Simulation summary

r2SCAN+D3(BJ) run on Pt2PdSe6 (P-31m) finished: density of states within about 0.2 eV of the Fermi level = 0.236 states/eV per atom
DFT (r2SCAN) run on Ba2PbS3 (P-3m1), P-3m1 order with 33% unlike pairs finished: volume = 30.9 Å³ per atom
r2SCAN+SOC run on Sn1 Ti2 (P6_3/mmc, #194), +2.4% (10-10) biaxial strain, out-of-plane dimension fixed finished: computed band gap = 0.00 eV
Stillinger-Weber (force field) run on Hg3 S4 Te2 Zn3 (P3m1, #156) (remark: without LO-TO splitting) finished: highest zone-center phonon = 442 cm⁻¹
PET-MAD-S 1.6 (machine-learned potential) run on Pb1 Pd5 Sb1 (P4/mmm, #123) finished: formation energy = -0.38 eV per atom
MACE-MPA-0 (machine-learned potential) run on Al8 Au1 (I4/mmm, #139), ε_biax = -1.5% in the (100) plane finished: volume = 16.3 Å³ per atom
mBJ run on NaBaZnSb (F-43m), on the lattice of NaBaHgSb finished: computed smallest direct gap = 1.173 eV
hybrid DFT (HSE06) run on Al4 C4 Si1 (P6_3mc, #186), ε_biax = -2% in the (0001) plane finished: electron effective mass = 0.33 electron masses
PET-OMAD-S (machine-learned potential) run on Ba2 Cu1 In1 O3 S1 (P4/nmm, #129), shear strain of +1.5% between the [110] and [001] directions finished: shear stress = 0.638 GPa
HSEsol run on La2InO2 (I4/mmm), +1.6% biaxial strain in the (001) plane, other dimensions held finished: density of states within about 0.2 eV of the Fermi level = 0.595 states/eV per atom, energy relative to the unstrained cell = 5.479 meV/atom, mean in-plane stress, positive in tension = 2.212 GPa
hybrid DFT (HSE06) run on Hf3NbN (Pm-3m) finished: computed band gap = 0.00 eV
DFT-LDA run on C14H4Te12 (P21) finished: electron effective mass = 1.94 electron masses
LAK run on Mo1 N2 Zn1 (P3m1, #156) finished: density of states within about 0.4 eV of the Fermi level = 0.462 states/eV per atom
MACE-MPA-0 (machine-learned potential) run on RbKLi2Cd2Te4 (C222) (remark: without LO-TO splitting) finished: highest zone-center phonon = 284 cm⁻¹
GFN1-xTB (tight binding) run on Ag8 Cd1 (I4/mmm, #139) finished: volume = 18.8 Å³ per atom
rev-vdW-DF2 run on ordered In0.875Ga0.125Se0.5S0.5 (P3m1, #156), +1.5% uniaxial strain parallel to [0001] finished: volume = 28.0 Å³ per atom
DFT (PBEsol) run on O2 Pb1 (Pnma, #62), ε_biax = -1.5% in the (010) plane finished: energy relative to the unstrained cell = 3.824 meV/atom, mean in-plane stress, positive in tension = -2.759 GPa
MEAM (force field) run on rock salt AlN, -0.75% uniaxial strain parallel to [001] finished: energy relative to the unstrained cell = 0.608 meV/atom, uniaxial stress, positive in tension = -3.084 GPa
DFT-LDA run on Se2 W1 (R-3m, #166) finished: volume = 19.3 Å³ per atom; vs experimental value: Se2 W1 (P63/mmc): volume = 20.15 Å³/atom (diffraction)
DFT (PBEsol) run on Cd1 Se5 Sn4 (I4/mmm, #139) finished: density of states within about 0.2 eV of the Fermi level = 0.089 states/eV per atom, shear modulus (Hill average) = 26.68 GPa, Young's modulus (Hill average) = 68.82 GPa, elastic constant C11 = 87.76 GPa, elastic constant C12 = 56.80 GPa, elastic constant C13 = 16.87 GPa
PET-OMat-S (machine-learned potential) run on Hf3 S4 Te2 (P-3m1, #164) (remark: doubtful: it includes the strain energy of another functional's geometry) finished: formation energy = -1.31 eV per atom
MS0 run on Al2 Ge1 Ni2 Ta1 (I4/mmm, #139) finished: density of states within about 0.4 eV of the Fermi level = 0.313 states/eV per atom
PET-OMAD-S+D3(BJ) (machine-learned potential) run on Cl1 Sc1 Se1 (Pmmn, #59) finished: shear modulus (Hill average) = 20.09 GPa, Young's modulus (Hill average) = 51.17 GPa, Poisson's ratio (Hill average) = 0.273
DFT (PBEsol) run on Ba2 Pb1 Ru1 S6 (P4/mmm, #123), at 3 GPa (remark: doubtful) finished: spin polarisation near the Fermi level = -42.32 %
PBEsol+DMFT run on H6 Li1 Mn1 Tl2 (P-3m1, #164), at 2 GPa finished: largest lasting moment of a d shell in the paramagnet = 2.099 μB, largest instantaneous moment of a d shell = 2.490 μB
revTPSS run on rutile VO2 (P4_2/mnm, #136), -2.25% axial strain along [110] at fixed cross-section finished: magnetic moment = 0.33 μB per atom
TM run on Ca3MoO6 (C2/m) (remark: doubtful: it includes the strain energy of another functional's geometry) finished: formation energy = -2.73 eV per atom
hybrid DFT (HSE06) run on ordered Mg0.25Hg0.5Zn0.25Te (P-4m2, #115) finished: bulk modulus = 41 GPa
MS0 run on In2 O7 Si2 (P2_1/m, #11) finished: computed band gap = 2.97 eV
DFT (r2SCAN) run on Cd1 O4 Sn1 Zn1 (Pmma, #51), -3% axial strain along [001] at fixed cross-section (remark: doubtful) finished: hole mass (harmonic mean over directions) = 3.046 m_e
SCAN run on C1 Fe3 (P6_322, #182) finished: computed band gap = 0.00 eV; vs experimental value: C1 Fe3 (Pnma): band gap = 0 eV (a metal, no gap)
DFT (r2SCAN) run on N2 Sn2 Ti1 Y3 (P3m1, #156) finished: volume = 19.0 Å³ per atom